Computed values

According to HSE, the Mg-Mn-Ir-Pt compound MgMnIrPt in No. 216 (remark: not the ground state) has a bulk modulus of 162 GPa.
At the HSE06+D3 level, C₈H₆Br₄ in No. 2 (pressure: 4 GPa) shows a volume of 12.3 Å³/atom. When C8H6Br4 (P-1) at ambient pressure is measured, the volume is 14.70 Å³/atom (100 K, diffraction).
At the PBEsol+DMFT level, CrO₆Sb₂ in No. 136 shows a largest lasting moment of a d shell in the paramagnet of 2.948 μB and a largest instantaneous moment of a d shell of 3.087 μB.
According to r2SCAN+D3(BJ), C₁₈H₁₄O₂S₂ in No. 2 (pressure: 4 GPa) (remark: without LO-TO splitting) has a highest zone-center phonon frequency of 3240 cm-1.
At the r²SCAN level, zinc-blende GaSb in F-43m shows a volume of 28.8 Å³/atom.
According to r²SCAN, ScMnAsO in P4/nmm (spins up-up-down-down) has a net magnetic moment of 0.00 μB/atom.
At the r²SCAN level, Co₂GeNb₂Si in No. 26 (pressure: 8 GPa) shows a lattice constant a of 3.636 Å, a lattice constant b of 6.986 Å, a lattice constant c of 6.192 Å, a density of 8.538 g/cm³, a mean distance to the nearest neighbour of 2.380 Å and a shortest distance from Nb to its first shell of neighbours of 2.599 Å.
According to LDA, CaCrF₆ (calcium chromium fluoride) in No. 148 has a net magnetic moment of 0.25 μB/atom.
At the TM level, C5H5BO4 in P21/c (+2.4% biaxial strain in the (001) plane) shows a calculated smallest direct gap of 2.664 eV.
According to GGA-PBEsol, Sc₅Ge₃ (scandium germanide) in No. 193 (+1.6% axial strain in the [11̄00] direction) has a volume of 19.7 Å³/atom.
According to PET-OMat-S (machine-learned potential), Tl₃ErV₂O₈ (thallium erbium vanadium oxide) in No. 164 (remark: without LO-TO splitting) has a highest zone-center phonon frequency of 859 cm-1.
According to LDA, C₂H₇ClN₄O₄Se in No. 2 (remark: doubtful: it includes the strain energy of another functional's geometry) has a formation energy of -0.47 eV/atom.